Computed values

According to r2SCAN+U+rVV10, orthorhombic MgNiSiO4 (space group Pnma, orthorhombic) has a volume of 10.1 Å³/atom.
As measured, Fe (Fm-3m) has a volume of 11.89 Å³/atom (diffraction). At the r2SCAN meta-GGA level, fcc iron shows a volume of 12.1 Å³/atom.